{"formula": "anatase TiO2 supercell of 24 formula units with 2 Ti replaced by In and 1 O vacancy", "case": "stress-free Pmm2 phase, lowest-energy configuration sampled, parent anatase axes ordered a ≤ b", "xc": "DFT-LDA", "remark": "not checked against measurements", "unit-cell edge length a [angstrom]": 3.739, "lattice parameter b [angstrom]": 3.760, "unit-cell dimension c [angstrom]": 9.698, "volume per f.u. [Å3]": 34.08}
{"formula": "V2B3", "sg": "Cmcm", "xc": "RPBE", "lattice parameter along the a axis [angstrom]": 3.0574, "lattice parameter b [angstrom]": 18.5053, "cell length c [angstrom]": 2.9958, "expt.": "a = 3.06, b = 18.429, c = 2.984 Å (diffraction, on the paper's own axes)"}
{"formula": "amorphous oxide of Ga and Zn in the atomic ratio 1:5", "case": "O atom (bonded to 3 Zn at 1.87 to 1.93 Å), quenched sample no. 2, free of defects", "xc": "r2SCAN with semicore states", "remark": "such values missed their lab check; a learned potential made the glass", "C_Q(¹⁷O) [MHz]": 3.07}
{"formula": "Si(100)-(2×1) with two H per dimer, one on each dimer atom", "case": "reaction Si-H* + Si2Cl6 → Si-Cl* + SiH(SiCl3)Cl2, surface cell area 1.18 nm², p = 10 Pa", "xc": "transition-state theory on rev-vdW-DF2//r2SCAN+rVV10", "remark": "this method missed its lab check on sticking probabilities", "activation energy for reaction out of the adsorbed state from the Arrhenius equation at 250 °C [eV]": 1.35, "log10 k_fwd (k_fwd in s⁻¹, adsorbed reactant) at 250 °C": -0.3, "log10 of the back-reaction rate constant in s⁻¹ at 250 °C": 0.2, "lg of the reactive collision probability at the surface at 250 °C": -14.1}
{"formula": "clean α-Al2O3(0001) surface", "case": "surface Al atom (bonded to 3 O, and to Cl of the adsorbate; 0.6 Å above the adsorbate-free surface's top heavy atom; one of 2 alike) beside reacted SiH2Cl2 (split into SiH2 (on O) and 2 × Cl (on Al)), surface coverage 0.73 nm⁻²", "xc": "r2SCAN on r2SCAN+rVV10 geometries", "remark": "other products may be lower", "Q_Bader of Al (ground state) [e]": 2.47, "final-state partial charge on Al from Bader analysis, including the charge of the core hole [e]": 2.85, "initial-state ΔBE(Al 2p3/2) range across like atoms (max − min) [eV]": 0.07}
{"formula": "gaseous Rh(C5Me5)(C2H4)", "case": "name: (ethylene)(pentamethylcyclopentadienyl)rhodium", "xc": "ωB97M-V//ωB97X-D3(BJ)", "remark": "not checked against measurements", "vertical IP [eV]": 6.32, "first adiabatic ionization energy [eV]": 5.93, "vertical EA [eV]": 0.30, "adiabatic electron affinity (EA_a) [eV]": 0.78, "E(neutral) − E(anion) at the anion's equilibrium geometry [eV]": 1.10}
{"formula": "amorphous In-Zn oxide (In:Zn = 1:1)", "case": "In atom (bonded to 4 O and 1 H; to 5 O without the defect; 1.79 Å from the defect) at interstitial H (charge -1; as H on metal; nearest metals Zn at 1.7 Å, In at 1.8 Å, Zn at 2.7 Å, Zn at 2.8 Å and Zn at 2.8 Å)", "xc": "r2SCAN meta-GGA", "remark": "not checked against measurements; a learned potential made the glass; usually not the lowest form at this charge; without the cell's charged background, about 0.2 eV higher per unit of positive charge; with the core hole its sign may differ", "initial-state contribution to the In 1s binding energy shift from the average over In atoms in the defect-free film [eV]": 0.27, "defect-induced initial-state shift in the In 1s binding energy of the same atom [eV]": -0.29}
{"formula": "loss of one H atom from adsorbed CH2OH to the surface, forming HCHO* and H*, on Al-terminated CuAl2(001) (θ phase)", "xc": "rev-vdW-DF2", "remark": "this method missed its lab check", "energy barrier for the surface reaction from the adsorbed initial state [eV]": 0.46}
{"formula": "w-InN", "case": "Ga-on-In substitution, neutral defects, 1 × 10²⁰ cm⁻³, 300 K, RTA", "xc": "r2SCAN + T-matrix and Boltzmann transport", "remark": "this method missed its lab check", "ν at 50% cumulative κL [THz]": 1.8, "MFP below which phonons contribute 50% of the lattice thermal conductivity [nm]": 380}
{"formula": "zinc-blende GaAs", "case": "pair made of a N-on-As substitution and a vacancy on the Ga sublattice, charge -1, spin 1, about Cs symmetry, nucleus: Ga with 4 As at 2.46 to 2.49 Å, 4.5 Å from the atom with the most spin, mean of 2 alike", "xc": "HSE06 hybrid DFT", "remark": "the isotropic part lacks core polarization", "A_iso(⁶⁹Ga) [MHz]": 15.4, "dipolar hyperfine coupling T(⁶⁹Ga) (A∥ = A_iso + 2T) [MHz]": 5.18}
{"formula": "zinc-blende SiGe", "case": "H(i) diffusion, an ordered alloy, path: the lowest for long-range travel, charge -1", "xc": "DFT (PBEsol)", "remark": "not checked against measurements", "barrier height for migration [eV]": 0.75, "ΔVm (> 0 if the migration barrier rises under compression) [Å3]": 0.5, "strain derivative of the migration barrier for biaxial strain in the (001) plane (tensile positive) [meV/%]": -3, "min. dE_m/dε over orientations (uniaxial stress ∥ [110], tensile ε > 0) [meV/%]": -27, "maximum strain derivative of the migration barrier over orientations, uniaxial stress along [110] (tensile strain positive) [meV/%]": 24}
{"formula": "gaseous HfF4(SMe2)", "case": "name: (dimethyl sulfide)tetrafluorohafnium", "xc": "ωB97M-V//ωB97X-D3(BJ)", "S 3p AO contribution to the ionized MO (vertical ionization) [%]": 77, "H 1s AO contribution to the ionized MO (vertical ionization) [%]": 11, "F 2p AO contribution to the ionized MO (vertical ionization) [%]": 5, "root-mean-square orbital radius r_rms of the electron removed by vertical ionization [angstrom]": 1.7}
{"formula": "polar orthorhombic (Pca21) HfO2 with Ce on 6.25% of the cation sites", "case": "clamped to the polar phase's (111) plane at +1% biaxial strain, in its own lowest orientation, one quasi-random Hf30Ce2O64 cell", "xc": "r2SCAN+rVV10", "mean Bader charge on Ce atoms [e]": 2.41, "mean Bader charge on Hf atoms [e]": 2.73, "mean Bader charge on O atoms [e]": -1.36}
{"formula": "4H-SiC", "sg": "P6_3mc", "case": "Cu-on-Si substitution, polytype 4H, site Si(h), charge state 0, 3 unpaired e⁻, defect conc. 1E20/cm³", "xc": "r2SCAN + T-matrix and Boltzmann transport", "remark": "this method missed its lab check; leaves out scattering by the defect's spin or reorientation", "300 K lattice thermal conductivity k⊥c [W m-1 K-1]": 205, "κL ∥ c at room temperature [W m-1 K-1]": 180}
{"formula": "gas-phase dissociative electron attachment e⁻ + HNsBu2 → CH3CH2CH(CH3)NHC(CH3)CH2CH3⁻ + H", "case": "parent molecule: di-sec-butylamine", "xc": "B2GP-PLYP-D3(BJ)//ωB97X-D3(BJ)", "remark": "not checked against measurements", "0 K thermochemical threshold energy [eV]": 3.78}
{"formula": "Si2H6 on clean β-Ga2O3(010)", "case": "coverage 0.73 per nm², reacted: split into Si2H5 (on O) and H (on Ga), 1 Si-H bond opened", "xc": "rev-vdW-DF2//r2SCAN+rVV10", "remark": "not checked against measurements; the surface is metastable, as it has a lower form; other products may be lower", "E_ads for reactive adsorption from the gas phase (negative if exothermic) [eV]": -2.43}